Computed values

rVV10 predicts that manganese chloride in C2/m, No. 12 (-3.6% biaxial strain in the (001) plane) has a volume per atom of 21.7 Å^3/atom. PBE+D3 predicts that AuAgBrI in P3m1, No. 156 has a volume per atom of 28.0 Å^3/atom. r2SCAN+D3(BJ)-ATM gives ordered Ge0.25Si0.75O2 in Cmmm, No. 65 a volume per atom of 8.1 Å^3/atom. LAK gives rock-salt yttrium antimonide a volume per atom of 31.1 Å^3/atom. In the lab, it shows a volume of 29.28 Å³/atom (diffraction). PET-OMAD-S+D3(BJ) (machine-learned potential) gives titanium(IV) chloride in P2/c, No. 13 a volume per atom of 23.0 Å^3/atom. In the lab, TiCl4 (P21/c) shows a volume of 29.62 Å³/atom (150 K, diffraction). DFT (PBEsol) gives IrNiSi2 in Pmm2, No. 25 a volume per atom of 12.4 Å^3/atom. WC predicts that GaSn2N in P63/mmc has a volume per atom of 19.1 Å^3/atom. PET-OMat-S (machine-learned potential) predicts that PtNi5Si3 in Amm2, No. 38 (-1.2% biaxial strain in the (001) plane) (remark: doubtful: it relaxed to a cell whose proportions differ from the given one's by over 8%) has a volume per atom of 11.9 Å^3/atom. PET-OMAD-S (machine-learned potential) predicts that ZrTaSiGe in Pmm2 (at 16 GPa) has a volume per atom of 15.5 Å^3/atom. r2SCAN+rVV10 predicts that YLu3Ni4Sb4 in P-43m, No. 215 (at 6 GPa) has a volume per atom of 19.1 Å^3/atom. PET-MAD-S 1.6 (machine-learned potential) gives ordered Sn0.5Ge2.5N4 in F-43m, No. 216 a volume per atom of 10.4 Å^3/atom. PET-OMat-S+D3(BJ) (machine-learned potential) gives Al2PCl2Br in P2/m, No. 10 a volume per atom of 26.2 Å^3/atom.